HSE06 gives the (11-20) surface of CdHgZn3S5 (R3m) (5.9 Å film) a calculated VBM–CBM gap of 2.82 eV.
LDA predicts that monoclinic AlInSe2Te (#8) has a calculated VBM–CBM gap of 0.00 eV.
PBEsol gives a 2D form of ZrHfSe2S2 a calculated VBM–CBM gap of 0.38 eV.
GLLB-SC gives rhombohedral CuLiHBr(11-20) surface (#160) (5.6 Å thick) a calculated VBM–CBM gap of 4.60 eV.
HSE06@PBE predicts that tetragonal CdBaSbF (#129) has a calculated VBM–CBM gap of 0.84 eV.
LDA gives cubic GaIn3N4 (#221) a calculated VBM–CBM gap of 0.00 eV.
r²SCAN predicts that monoclinic Sn2GeSi5 (#8) (remark: doubtful: the gap is so narrow that the bands may be crossed or inverted) has a calculated VBM–CBM gap of 0.12 eV.
HSE03 predicts that a (10-10) film of CdSe (about 11 Å thick, with S for the outermost Se) has a calculated VBM–CBM gap of 2.10 eV.
Experiment gives Si0.5Ge0.5 (alloy, amorphous) an optical gap of 1.45 eV (film, hydrogenated a-Si,Ge:H, about 50 at.% Ge, glow discharge, Tauc plot). LDA predicts that zinc-blende SiGe(110) surface (#216) (H-passivated thin film, t = 6.0 Å) has a calculated VBM–CBM gap of 1.53 eV.
HSE06@PBE predicts that cubic spinel In2CdO4 has a calculated VBM–CBM gap of 2.31 eV.
LAK predicts that monoclinic Ni3Co2Fe3 (#6) has a calculated VBM–CBM gap of 0.00 eV.
In the lab, BN (P-6m2) shows an optical gap of 5.83 eV (film, 1 layer, UV-vis absorption). PBEsol gives a 2D form of hexagonal BN (#187) (thickness 1 layer) a calculated VBM–CBM gap of 4.62 eV.
In the lab, bulk PbS0.5Se0.5 (alloy, Fm-3m) shows a band gap of 0.33 eV (300 K). HSE06@PBE gives tetragonal Pb2SSe(110) surface (#99) (18.4 Å thick) a calculated VBM–CBM gap of 1.43 eV.
GLLB-SC gives a sheet of MoSTe (P-3m1) (2 layers) a calculated VBM–CBM gap of 1.32 eV.
HSE06@PBE predicts that orthorhombic NaKTe (#62) has a calculated VBM–CBM gap of 2.76 eV.
In experiments on bulk Bi2Te1.5S1.5 (alloy, R-3m), the band gap is 0.2 eV (ARPES at 10-80 K). RPBE+D3 gives monoclinic Bi4S3Te3(010) surface (#8) (4.2 Å thick) a calculated VBM–CBM gap of 1.45 eV.